Simulation summary

HSE06 + spin-orbit coupling gives electrons in monoclinic HfAg₃F₇ (No. 8) a thermoelectric power at 900 K and a carrier density of 1e+18 cm⁻³ of -584 μV/K, a thermoelectric power at 900 K and a carrier density of 1e+19 cm⁻³ of -387 μV/K, a thermoelectric power at 900 K and a carrier density of 1e+20 cm⁻³ of -198 μV/K and a thermoelectric power at 900 K and a carrier density of 1e+21 cm⁻³ of -61 μV/K. r2SCAN + spin-orbit coupling predicts that hexagonal GaSr₃N₃ (No. 176) (remark: The undoped crystal's own electrons and holes change the coefficient by 10 μV/K or more up to 10¹⁹ per cm³ at 900 K, and the second set's often at heavier doping and lower temperature too. Those values, of which some even have their sign reversed, hang on the gap, and on giving electrons and holes the same relaxation time. r2SCAN usually makes a gap too narrow. HSE06 gives these bands a gap of 1.43 eV) has an intrinsic carrier concentration at 600 K of 1.7e+16 cm⁻³ and an intrinsic carrier concentration at 900 K of 6.1e+17 cm⁻³. r2SCAN meta-GGA predicts that orthorhombic CdSiN₂ (No. 33) has an E above hull of 17 meV/atom, a cohesive energy E_c of 4.56 eV per atom and a density of 5.90 g/cm³. r2SCAN+rVV10 and r2SCAN gives trigonal ordered MgTe₀.₈Se₀.₂ (No. 156) a mean longitudinal optical phonon energy of 36 meV. r2SCAN + spin-orbit coupling predicts that 1T-platinum disulfide (remark: The undoped crystal's own electrons and holes change the coefficient by 10 μV/K or more up to 10¹⁸ per cm³ at 600 K and up to 10¹⁹ at 900 K, and the second set's often at heavier doping and lower temperature too. Those values, of which some even have their sign reversed, hang on the gap, and on giving electrons and holes the same relaxation time. r2SCAN usually makes a gap too narrow. HSE06 gives these bands a gap of 1.30 eV) has an intrinsic electrical conductivity divided by the relaxation time at 600 K of 0.0067 ×10¹⁸ per Ω m s and an intrinsic electrical conductivity divided by the relaxation time at 900 K of 0.20 ×10¹⁸ per Ω m s. r2SCAN meta-GGA predicts that monoclinic double perovskite strontium yttrium niobate (at T = 600 K) has a cutoff frequency for 50% of the phonon heat transport in 100 nm grains of 71 cm-1 and a cutoff frequency for 90% of the phonon heat transport in 100 nm grains of 239 cm-1. r2SCAN+rVV10 and r2SCAN gives rhombohedral AlCdAsSe (No. 160) a dominant Raman mode frequency of 50 cm-1, an area % of the strongest Raman peak of 45, a scattering efficiency of the strongest Raman line of 500 ×10⁻⁹ per cm per sr, a summed Raman efficiency ΣS_i (all peaks) of 1100 ×10⁻⁹ per cm per sr and an average electronic permittivity ε_el of 7.42. r2SCAN+U predicts that rhombohedral TaCrMn₂O₆ (No. 146) has an O c-axis RMS displacement at 298 K of 0.081 Å and a √⟨u_⊥c²⟩ of O at 298 K of 0.073 Å. r2SCAN+U predicts that Cr₂Mn₃Si₃O₁₂ garnet (at T = 600 K) has a force from third-order IFCs as % of that from second-order IFCs at classical thermal displacements of 19, a percentage of the inverse lifetime of heat-carrying phonons due to four-phonon collisions of 13 and a coherences' conductivity κ_C as a percentage of total lattice thermal conductivity of 57. r2SCAN + spin-orbit coupling gives monoclinic AlAgTeSe (No. 9) an undoped electrical conductivity over relaxation time along the best-conducting direction at 900 K of 0.00021 ×10¹⁸ per Ω m s, a second-largest eigenvalue of the σ/τ tensor at zero doping and 900 K of 0.00020 ×10¹⁸ per Ω m s and an undoped electrical conductivity normalised by relaxation time τ (third principal axis, 900 K) of 0.00020 ×10¹⁸ per Ω m s. r2SCAN + spin-orbit coupling predicts that holes in tetragonal Pt₄Ti₂ZrSb₄ (No. 121) (remark: The undoped crystal's own electrons and holes change the coefficient by 10 μV/K or more up to 10¹⁹ per cm³ at 900 K, and the second set's often at heavier doping and lower temperature too. Those values hang on the gap, and on giving electrons and holes the same relaxation time. HSE06 gives these bands a gap of 1.40 eV) has a thermoelectric power at 600 K and a carrier density of 1e+18 cm⁻³ of 707 μV/K, a thermoelectric power at 600 K and a carrier density of 1e+19 cm⁻³ of 510 μV/K, a thermoelectric power at 600 K and a carrier density of 1e+20 cm⁻³ of 317 μV/K and a thermoelectric power at 600 K and a carrier density of 1e+21 cm⁻³ of 147 μV/K. r2SCAN+rVV10 and PBEsol+U gives monoclinic MnZn₄Te₅ (No. 8) a frequency of the highest polar LO mode of 214 cm-1. HSE06 hybrid DFT gives the Bi 4f7/2 core level of orthorhombic Bi₂GeO₅ (No. 36) a core-level binding energy referenced to the VBM of 155.28 eV. r2SCAN meta-GGA predicts that 3R-CuLaO₂ (remark: without LO-TO splitting) has a highest phonon wavenumber at q = 0 (without LO–TO splitting) of 651 cm-1. Experimentally, it has a highest zone-centre phonon of 652 cm⁻¹ (3-layer polytype, powder, Raman). HSE06 hybrid DFT gives hexagonal gold(I) cyanide (No. 183) a high-frequency dielectric constant of 5.60, a n of 2.37, a birefringence magnitude of 0.019, a below-gap reflectance of 0.165 and an electronic polarizability α_e of 7.02 Å³ per formula unit. r2SCAN meta-GGA predicts that triclinic copper(II) phosphate (No. 2) (at T = 600 K) has a median v_g of heat-carrying phonons along the direction of lowest κ of 1.2 km s⁻¹ and a median relaxation time of heat-carrying phonons along the lowest-κ direction of 1.8 ps. HSE06 hybrid DFT gives monoclinic ZnNa₂GeO₄ (No. 7) a high-frequency dielectric constant of 2.73, a n of 1.65, a birefringence magnitude of 0.019, a below-gap reflectance of 0.061 and an electronic polarizability α_e of 9.24 Å³ per formula unit. r2SCAN meta-GGA gives monoclinic CdMg₂Te₃ (No. 9) a slope of the VB edge energy vs. temperature at T = 300 K in a fixed cell of 0.35 meV/K, a zero-point shift ΔE_VBM without lattice expansion of 49 meV and a VB edge energy shift ΔE_v at 300 K excluding lattice expansion of 130 meV. r2SCAN+U gives rhombohedral NiTi₄P₆O₂₄ (No. 148) (at T = 600 K) a 50% quantile of the κ_L-weighted phonon frequency distribution of 69 cm-1 and a 90% quantile of the κ_L-weighted phonon frequency distribution of 340 cm-1. r2SCAN meta-GGA predicts that Na2HPO4·H2O (P-1) has a high-frequency dielectric constant of 2.27, an ionic permittivity of 3.40, a n of 1.51, a birefringence magnitude of 0.045, a below-gap reflectance of 0.041 and an electronic polarizability α_e of 7.77 Å³ per formula unit. r2SCAN+rVV10 gives monoclinic AlPSe (No. 12) (remark: without LO-TO splitting) a highest phonon wavenumber at q = 0 (without LO–TO splitting) of 505 cm-1. HSE06 hybrid DFT gives electrons in TbBi (Fm-3m) a thermoelectric power at 300 K and a carrier density of 1e+18 cm⁻³ of -5 μV/K, a thermoelectric power at 300 K and a carrier density of 1e+19 cm⁻³ of -5 μV/K, a thermoelectric power at 300 K and a carrier density of 1e+20 cm⁻³ of -5 μV/K and a thermoelectric power at 300 K and a carrier density of 1e+21 cm⁻³ of -8 μV/K. r2SCAN meta-GGA predicts that Zn2OS (I-42d) has a heat capacity per unit mass at constant volume and 298 K of 0.478 J/(g K). r2SCAN + spin-orbit coupling predicts that electrons in tetragonal Ba₅OSe₄ (No. 79) has a thermoelectric power at 600 K and a carrier density of 1e+18 cm⁻³ of -608 μV/K, a thermoelectric power at 600 K and a carrier density of 1e+19 cm⁻³ of -411 μV/K, a thermoelectric power at 600 K and a carrier density of 1e+20 cm⁻³ of -222 μV/K and a thermoelectric power at 600 K and a carrier density of 1e+21 cm⁻³ of -69 μV/K. HSE06 + spin-orbit coupling predicts that holes in cubic ordered In₁.₅Ga₀.₅O₃ (No. 206) has a thermoelectric power at 300 K and a carrier density of 1e+18 cm⁻³ of 768 μV/K, a thermoelectric power at 300 K and a carrier density of 1e+19 cm⁻³ of 570 μV/K, a thermoelectric power at 300 K and a carrier density of 1e+20 cm⁻³ of 372 μV/K and a thermoelectric power at 300 K and a carrier density of 1e+21 cm⁻³ of 177 μV/K. r2SCAN meta-GGA predicts that monoclinic BaBOF₃ (No. 14) has a centre of the most intense infrared absorption band of 1080 cm-1, an intensity of the strongest IR band of 828 km/mol, a sum of infrared (IR) band intensities of 2980 km/mol and a frequency of the highest polar LO mode of 1236 cm-1. r2SCAN meta-GGA predicts that trigonal PtCaGeO₆ (No. 163) (at T = 600 K) has a median heat-carrier MFP of 16 nm, a median phonon group velocity (heat-carrying modes) of 2.8 km s⁻¹ and a median relaxation time of heat-carrying phonons of 5.5 ps. r2SCAN meta-GGA predicts that Mo (Im-3m) has an unscreened plasma frequency of 8.7 eV, an rms Fermi velocity √⟨v_F²⟩ of 0.91 ×10⁶ m/s, a spin-summed density of states at the Fermi energy of 0.54 per eV per atom, a dimensionless electron–phonon coupling (EPC) strength λ of 0.43, an electron–phonon transport coupling constant λ_tr of 0.40 and a λ_tr-weighted median phonon energy of 23 meV. In experiments on it, the plasma energy is 7.5 eV and the electron–phonon coupling constant is 0.41 (bcc, by McMillan's formula, from McMillan equation with mu* = 0.13). r2SCAN meta-GGA predicts that triclinic SrRh₂P₄O₁₄ (No. 2) has a conduction-band Fröhlich electron–phonon coupling constant of 3.78, an E_b (electron polaron) of 199 meV, an electron effective mass including polaronic renormalisation of 4.6 m_e, a Fröhlich α (holes) of 5.37, a h⁺ polaron binding energy of 301 meV and a mean longitudinal optical phonon energy of 51 meV. HSE06 + spin-orbit coupling predicts that electrons in trigonal SnCaTeO₆ (No. 149) has a thermoelectric power at 600 K and a carrier density of 1e+18 cm⁻³ of -474 μV/K, a thermoelectric power at 600 K and a carrier density of 1e+19 cm⁻³ of -279 μV/K and a thermoelectric power at 600 K and a carrier density of 1e+20 cm⁻³ of -111 μV/K. r2SCAN+U gives orthorhombic V₂O₃F (No. 38) (at T = 300 K) a median heat-carrier MFP of 25 nm, a median phonon group velocity (heat-carrying modes) of 4.1 km s⁻¹ and a median relaxation time of heat-carrying phonons of 5.7 ps. r2SCAN meta-GGA predicts that rhombohedral AlIn₂ScO₆ (No. 146) (at T = 300 K) has a 50% quantile of the κ_L-weighted phonon frequency distribution of 71 cm-1 and a 90% quantile of the κ_L-weighted phonon frequency distribution of 127 cm-1.